Simulation summary

According to r2SCAN, antiperovskite Lu3AlC has a formation energy of -0.58 eV per atom. At the r2SCAN+U level, LaCrTeO6 (P-31c) shows a volume of 13.4 Å³ per atom. At the r2SCAN+rVV10 level, LiMnP (Pnma) shows a calculated band gap of 0.78 eV. At the r2SCAN level, YCd2 (I4/mmm) shows a volume of 24.1 Å³ per atom. Measurements on YCd2 (P-3m1) find a volume of 24.09 Å³/atom (diffraction). According to PBE, U2BC (Cmcm) has a net magnetic moment of 0.00 μB per atom. At the r2SCAN level, CuSi2P3 (Imm2) shows a bulk modulus of 105 GPa. At the PBEsol level, LiZnF3 (Cm) shows a net magnetic moment of 0.00 μB per atom. At the r2SCANh level, KLaF4 (P21/m) shows a volume of 15.9 Å³ per atom. At the r2SCAN level, delta-P3N5 (C2/c) shows a volume of 7.7 Å³ per atom. In experiments on P3N5 (Imm2), the volume is 9.25 Å³/atom (diffraction). At the r2SCAN level, Ti3Ta5V16 (P-43m) (remark: the magnetic order is undecided) shows a net magnetic moment of 0.19 μB per atom. At the r2SCAN+rVV10 level, SrMgP2Se6 (Pc) shows a density of 4.37 g/cm³, an energy above competing phases of 54 meV/atom and a cohesive energy of 3.59 eV/atom. According to r2SCAN+rVV10, Y5Pd2Bi (I4/mcm) has a net magnetic moment of 0.00 μB per atom. According to r2SCAN, Rb2YbPt6 (R-3m) has a volume of 23.6 Å³ per atom. At the r2SCAN level, AgYTe2 (P3m1) shows a volume of 31.9 Å³ per atom. At the r2SCAN level, CuCrO(PO4) (C2/c) shows a largest atomic moment of 2.40 μB, a magnetisation of 0.28 T and a lead of parallel spins over the best other order of -42.3 meV per magnetic atom. At the r2SCAN+U fit to orders level, orthorhombic perovskite NaNiF3 shows a magnon bandwidth by the fit to orders of 40 meV, a Curie-Weiss temperature by the fit to orders of -155 K, a magnon speed by the fit to orders of 13.5 km/s and a mean-field Néel temperature by the fit to orders of 152 K. In experiments on it, the Curie-Weiss temperature is -280 K (orthorhombic).